At the DFT-PBEsol level, ordered Ta$_{0.5}$Nb$_{0.5}$N (space group #174) shows a formation energy of -1.33 eV/atom.
In the lab, unstrained Cu2ZnSnSe4 (I-42m) shows a volume of 22.93 Å³/atom (diffraction). At the DFT-PBEsol level, Cu$_2$ZnSnSe$_4$ (space group #121) (+0.8% biaxial strain in the (001) plane) shows a volume of 22.8 Å³/atom.
At the DFT-PBEsol level, InNi3 (space group Pmmm) (on the lattice of PdNi3) shows a mean distance to the nearest neighbour of 2.427 Å and a mean distance from the In site to its 12 nearest neighbours of 2.581 Å.
At the PBE+U level, Sr$_2$ZrTiO$_6$ (space group #127) (remark: doubtful: it includes the strain energy of another functional's geometry) shows an energy relative to the I4/m order of 6.602 meV/atom.
According to DFT-PBEsol, ordered In$_{0.5}$Ga$_{0.5}$As (space group #156) has a volume of 25.4 Å³/atom.
According to DFT (LDA), Zn$_4$WO$_7$ (space group #216) (+1% biaxial strain in the (111) plane) has a lattice constant a of 8.428 Å, a density of 6.185 g/cm³, a mean distance to the nearest neighbour of 1.897 Å, a shortest distance from O to its first shell of neighbours of 1.863 Å, a longest distance from O to its first shell of neighbours of 1.933 Å and a strain normal to the (111) plane of -1.049 %.
According to GFN1-xTB (tight binding), ZrTi3O8 (space group C222) (+2.4% biaxial strain in the (100) plane) has a volume of 11.1 Å³/atom.
According to DFT (LDA), MgGeSn4O6 (space group P4mm) (at 3 GPa) has a mean electron effective mass of 0.28 m_e.
At the DFT-r2SCAN level, HfZr$_3$Au$_6$In$_6$ (space group #121) (-2.4% biaxial strain in the (001) plane, other dimensions held) shows a calculated band gap of 0.00 eV.
At the WC level, Cs2MnS2 (space group Ibam) (-0.75% uniaxial strain along [001]) shows a largest spin moment on one atom of 4.275 μB.
According to SevenNet-l3i5 (machine-learned potential), Sn$_5$Ge$_4$Pb (space group #160) has a shear modulus (Hill average) of 9.64 GPa, a Young's modulus (Hill average) of 26.94 GPa, an elastic constant C11 of 55.87 GPa, an elastic constant C12 of 35.06 GPa, an elastic constant C13 of 36.37 GPa and an elastic constant C33 of 64.89 GPa.
At the PW91 level, B2 TiPd shows a density of states within about 0.2 eV of the Fermi level of 1.561 states/eV per atom and a mean Fermi velocity of 3.546 10⁵ m/s.
According to DFT-PBEsol, Ca$_2$TiSnO$_6$ (space group #123) has a density of 4.671 g/cm³, a mean distance to the nearest neighbour of 2.092 Å, a lattice constant a of 3.940 Å, a lattice constant c of 7.846 Å and a mean distance from the Sn site to its 6 nearest neighbours of 1.991 Å.
At the DFT-PBEsol level, MgGeNSb (space group P3m1) shows a bulk modulus of 55 GPa.
According to DFT-PBE, YCu$_4$Al$_8$ (space group #139) (+3% biaxial strain in the (001) plane) has a density of states within about 0.4 eV of the Fermi level of 0.289 states/eV per atom.
According to PET-OMat-S (machine-learned potential), PtCuGa$_2$ (space group #123) has an elastic constant C44 of 45.04 GPa and a Poisson's ratio (Hill average) of 0.430.